DFT results

[SevenNet-0 (machine-learned potential)] Mn8CoNi3Al4 (space group P-43m), +1.6% uniaxial strain along [110], other dimensions held: strain energy E_s = 1.354 meV/atom, axial stress under uniaxial loading (tensile positive) = 2.339 GPa
[DFT-PBEsol] HgF2 (space group P42/mnm): hole effective mass (harmonic mean over directions) = 5.258 m₀
[rVV10] C6H12N2Te4 (space group P-1): k (193 nm) = 1.317
[DFT-r2SCAN] TiSiGe (space group P2/c), -3% biaxial strain in the (010) plane: V/N = 14.2 Å^3/atom
[RPA@r²SCAN] SrSnSe2 (space group P4/mmm): enthalpy of formation = -1.38 eV atom⁻¹
[DFT (LDA)] rock-salt AlN: V/N = 8.0 Å^3/atom [measured: AlN (P63mc): volume 10.43 Å³/atom (diffraction)]
[HSE06+D3] C5H3BrOS (space group P21/c): computed direct band gap = 3.793 eV
[WC] Cd5S3SeTe (space group R3m), at 2 GPa: density of states N(E) averaged over approximately E_F ± 0.2 eV = 0.140 states/eV per atom